Simulation summary

* GaAl2P3 (Imm2, No. 44), uniaxial strain ∥ [100]: -2%: PET-OMat-S+D3(BJ) (machine-learned potential) mean lattice thermal conductivity at 300 K 41.11 W/(m K), mean lattice thermal conductivity at 300 K with a single isotope of each element 42.05 W/(m K)
* MgO2 (Pnnm, No. 58): r2SCAN meta-GGA mean lattice thermal conductivity at 300 K 45.00 W/(m K), mean lattice thermal conductivity at 300 K with a single isotope of each element 47.61 W/(m K)
* AlSb (F-43m): r2SCAN meta-GGA mean lattice thermal conductivity at 300 K 62.45 W/(m K), mean lattice thermal conductivity at 300 K with a single isotope of each element 66.14 W/(m K) [measured: thermal conductivity 57 W/(m K) (zincblende, 298 K)]
* BeCd3Se4 (P-43m, No. 215): PET-OMat-S+D3(BJ) (machine-learned potential) mean lattice thermal conductivity at 300 K 4.912 W/(m K), mean lattice thermal conductivity at 300 K with a single isotope of each element 5.043 W/(m K)
* NaLaAuSb (F-43m, No. 216): r2SCAN meta-GGA mean lattice thermal conductivity at 300 K 0.560 W/(m K), mean lattice thermal conductivity at 300 K with a single isotope of each element 0.561 W/(m K)
* ordered ZnS0.25Se0.75 (P-43m, No. 215): r2SCAN meta-GGA mean lattice thermal conductivity at 300 K 15.81 W/(m K), mean lattice thermal conductivity at 300 K with a single isotope of each element 16.49 W/(m K)
* Ga4InAl2N7 (R3m): r2SCAN meta-GGA (remark: doubtful) mean lattice thermal conductivity at 300 K 7.597 W/(m K), lattice thermal conductivity across the c axis at 300 K 7.587 W/(m K), mean lattice thermal conductivity at 300 K with a single isotope of each element 7.620 W/(m K)
* GaAlN2 (R-3m), at 1.5 GPa: PET-OMAD-S (machine-learned potential) mean lattice thermal conductivity at 300 K 17.61 W/(m K), lattice thermal conductivity across the c axis at 300 K 18.17 W/(m K), lattice thermal conductivity along the c axis at 300 K 16.50 W/(m K), mean lattice thermal conductivity at 300 K with a single isotope of each element 17.72 W/(m K)
* GaAl2As3 (I-4m2, No. 119), (110) plane strained biaxially by +1.2%: PET-OMAD-S (machine-learned potential) mean lattice thermal conductivity at 300 K 31.59 W/(m K), lattice thermal conductivity across the c axis at 300 K 34.23 W/(m K), mean lattice thermal conductivity at 300 K with a single isotope of each element 31.88 W/(m K)
* 4H-ZnS (P6_3mc, No. 186), under 7.5 GPa: r2SCAN meta-GGA mean lattice thermal conductivity at 300 K 31.75 W/(m K), lattice thermal conductivity across the c axis at 300 K 33.34 W/(m K), lattice thermal conductivity along the c axis at 300 K 28.57 W/(m K), mean lattice thermal conductivity at 300 K with a single isotope of each element 36.91 W/(m K) [measured: ZnS (F-43m) at ambient pressure: thermal conductivity 18.6 W/(m K) (polycrystal, 99.99% dense, 300 K, steady-state longitudinal heat flow); ZnS (phase not stated) at ambient pressure: thermal conductivity 0.27 W/(cm K), or 27 W/(m K) (300 K, pulse method); ZnS (wurtzite, P63mc) at ambient pressure: thermal conductivity 27 W/(m K) (in the basal plane)]
* Si (Ia-3), at 3 GPa: PET-MAD-S 1.6 (machine-learned potential) (remark: metallic, and in good metals electrons carry most of the heat; the lattice part leaves out scattering by electrons, so may be too high) mean lattice thermal conductivity at 300 K 32.59 W/(m K), mean lattice thermal conductivity at 300 K with a single isotope of each element 33.55 W/(m K) [measured: Si (Ia-3) at ambient pressure: thermal conductivity 20 W/(m K) (polycrystal, 300 K, measured total)]
* TiO2 (Pmmn): r2SCAN meta-GGA (remark: doubtful) mean lattice thermal conductivity at 300 K 14.92 W/(m K), mean lattice thermal conductivity at 300 K with a single isotope of each element 15.01 W/(m K) [measured: TiO2 (P42/mnm): thermal conductivity 8.4 W/(m K) (polycrystal, 300 K, sample density 4157 kg/m3)]
* Mg2ZnTe3 (Cmc2_1, No. 36): PET-OMat-S+D3(BJ) (machine-learned potential) mean lattice thermal conductivity at 300 K 6.005 W/(m K), mean lattice thermal conductivity at 300 K with a single isotope of each element 6.186 W/(m K)
* ScAl5N6 (P3m1, No. 156), (0001) plane strained biaxially by +3%: PET-OMAD-S (machine-learned potential) mean lattice thermal conductivity at 300 K 80.29 W/(m K), lattice thermal conductivity across the c axis at 300 K 97.93 W/(m K), lattice thermal conductivity along the c axis at 300 K 45.02 W/(m K), mean lattice thermal conductivity at 300 K with a single isotope of each element 80.34 W/(m K)
* wurtzite AlP, (0001) plane strained biaxially by +1.6%: PET-OMat-S (machine-learned potential) mean lattice thermal conductivity at 300 K 73.94 W/(m K), lattice thermal conductivity across the c axis at 300 K 74.92 W/(m K), lattice thermal conductivity along the c axis at 300 K 71.97 W/(m K), mean lattice thermal conductivity at 300 K with a single isotope of each element 73.94 W/(m K) [measured: unstrained AlP (sphalerite, F-43m): thermal conductivity 92 W/(m K) (300 K); unstrained AlP (zincblende, F-43m): thermal conductivity 0.9 W/(cm K)]
* ordered Cd0.5Zn0.5S (P3m1, No. 156): PET-MAD-S 1.6 (machine-learned potential) mean lattice thermal conductivity at 300 K 9.827 W/(m K), lattice thermal conductivity across the c axis at 300 K 10.10 W/(m K), lattice thermal conductivity along the c axis at 300 K 9.275 W/(m K), mean lattice thermal conductivity at 300 K with a single isotope of each element 10.29 W/(m K)